At the DFT-r2SCAN level, Sc2B3N5 (space group C2, monoclinic) shows a calculated band-gap energy of 2.11 eV. According to DFT-r2SCAN, Bi2O3 (space group P3, trigonal) (no spin) has a calculated band-gap energy of 1.64 eV. As measured, Bi2O3 (P21/c) has an optical gap of 2.79 eV (at an unstated temperature, by diffuse reflectance, on a powder of microrods). At the r2SCAN+rVV10 level, WTeSe (space group Cm) shows a calculated band-gap energy of 1.07 eV. According to DFT-HSE06, AgAcOSe (space group P4/nmm, tetragonal) has a calculated band-gap energy of 1.95 eV. According to DFT-HSE06, In2CoTe4 (space group P-3m1, trigonal) has a calculated band-gap energy of 0.00 eV. According to r2SCAN+rVV10, Ge3S5 (space group Pcca) has a calculated band-gap energy of 2.18 eV. At the r2SCAN+rVV10 level, Nb2Ni3P4 (space group P2/m) shows a calculated band-gap energy of 0.00 eV. At the DFT-r2SCAN level, CeMgCu4 (space group F-43m) shows a calculated band-gap energy of 0.00 eV. At the DFT-r2SCAN level, AuF2 (space group Immm, orthorhombic) shows a calculated band-gap energy of 1.06 eV. According to DFT-HSE06, Na3BI6 (space group C2/m, monoclinic) has a calculated band-gap energy of 3.16 eV. According to DFT-r2SCAN, LaZnO2 (space group C2/m) has a calculated band-gap energy of 0.23 eV. At the DFT-HSE06 level, VSiO3 (space group R-3, rhombohedral) shows a calculated band-gap energy of 4.72 eV.